Computed values

Crystal  Symmetry  Case  Functional  Remark  Result  expt.
hexagonal close-packed Tm  -  -  DFT-LDA  -  largest spin moment on one atom 1.177 μB  ordered moment 7 μB (hexagonal, for Tm, neutron diffraction)
trigonal Pb2ZnSeTe2  P3m1  -  r2SCAN meta-GGA  -  hole mass (harmonic mean over directions) 0.651 m_e  -
NaLiMn3O6  C2  +1% uniaxial strain along [100]  DFT (PBEsol)  -  magnetic moment 0.45 μB per atom  -
bcc Au  -  -  vdW-DF-cx  -  density of states within about 0.2 eV of the Fermi level 0.284 states/eV per atom; mean Fermi velocity 13.99 10⁵ m/s; elastic constant C11 161.3 GPa; elastic constant C12 170.0 GPa; elastic constant C44 70.50 GPa  -
tetragonal Ti5C2N3  I4/mmm  -3% uniaxial strain along [001]  PET-OMat-S (machine-learned potential)  -  volume 9.7 Å³ per atom  -
PtSe  Fm-3m  -  GFN1-xTB (tight binding)  -  volume 18.7 Å³ per atom  -
monoclinic SnSi3O8  C2/m  -  PET-OMAD-S (machine-learned potential)  -  volume 8.8 Å³ per atom  -
tetragonal Ge2Si  I4/mmm  -  DFT (PBEsol)  -  density of states within about 0.2 eV of the Fermi level 0.428 states/eV per atom; mean Fermi velocity 12.04 10⁵ m/s; energy relative to the C2/m structure 324.0 meV/atom  -
rhombohedral PbSi3CGe3  R3m  at 1.5 GPa  r2SCAN meta-GGA  -  density of states within about 0.2 eV of the Fermi level 0.130 states/eV per atom  -
monoclinic ScNbO4  P2_1/c  -  DFT (PBEsol)  -  volume 10.8 Å³ per atom  -
trigonal RuRhCo2  P3m1  +0.75% biaxial strain in the (0001) plane  DFT (PBEsol)  -  density of states within about 0.2 eV of the Fermi level 1.059 states/eV per atom; mean Fermi velocity 3.620 10⁵ m/s; spin polarisation near the Fermi level -8.42 %; largest spin moment on one atom 1.677 μB; energy relative to the unstrained cell 2.195 meV/atom; mean in-plane stress, positive in tension 3.909 GPa  -
rhombohedral Pb6SnS7  R-3  -  HSE03  -  computed band gap 0.35 eV  -
MgSn2ZnO4  P4/nmm  at 4 GPa  MACE-MPA-0+D3(BJ) (machine-learned potential)  -  volume 13.7 Å³ per atom  -
orthorhombic MnFeNi  Imm2  +2.4% biaxial strain in the (001) plane, other dimensions held  MEAM (force field)  -  energy relative to the unstrained cell 14.78 meV/atom; mean in-plane stress, positive in tension 7.873 GPa  -
orthorhombic W2MoO9  Cmmm  -  PET-MAD-S 1.6 (machine-learned potential)  -  shear modulus (Hill average) 110.3 GPa; Young's modulus (Hill average) 271.1 GPa  -
hexagonal Zr5CuPb3  P6_3/mcm  +1% biaxial strain in the (10-10) plane  DFT (PBE)  -  volume 22.4 Å³ per atom  -
cubic NbN  Fm-3m  -  DFT-LDA  -  volume 10.3 Å³ per atom  volume 10.52 Å³/atom (diffraction)
tetragonal YMnAl  P4/nmm  on the lattice of YMnSi  PW91  -  density of states within about 0.2 eV of the Fermi level 0.992 states/eV per atom; spin polarisation near the Fermi level -26.00 %; largest spin moment on one atom 2.179 μB  -
trigonal VWS3Se  P3m1  on the lattice of TaWS3Se  DFT-LDA  -  magnetic moment 0.00 μB per atom  -
half-Heusler LiAlGe  -  -  DFT-LDA  -  density of states within about 0.2 eV of the Fermi level 0.030 states/eV per atom; shear modulus (Hill average) 54.30 GPa; Young's modulus (Hill average) 126.8 GPa; elastic constant C11 126.0 GPa; elastic constant C12 32.19 GPa; elastic constant C44 59.86 GPa  -
orthorhombic Na3SbAs2Cl2  Fmm2  -  PBEsol+D3(BJ)  doubtful: it includes the strain energy of another functional's geometry  formation energy -0.72 eV per atom  -
tetragonal HfCo2Si2  I4/mmm  -  WC  -  density of states within about 0.2 eV of the Fermi level 0.527 states/eV per atom  -
rocksalt MgO  -  -2.4% biaxial strain in the (001) plane  DFT (PBE)  -  lowest optical phonon at the zone centre (negative if imaginary) 306.7 cm⁻¹; mean electronic relative permittivity 3.123; long-wavelength refractive index (mean over directions) 1.767; birefringence (extraordinary less ordinary index) 0.029  unstrained MgO (Fm-3m): refractive index 1.71 (at 2000 nm); unstrained MgO (rocksalt, Fm-3m): electronic permittivity 2.95 (single crystal, 295 K, infrared reflectance)
tetragonal AgSe3  P4/mmm  -  PBE+D3(BJ)  -  volume 21.5 Å³ per atom  -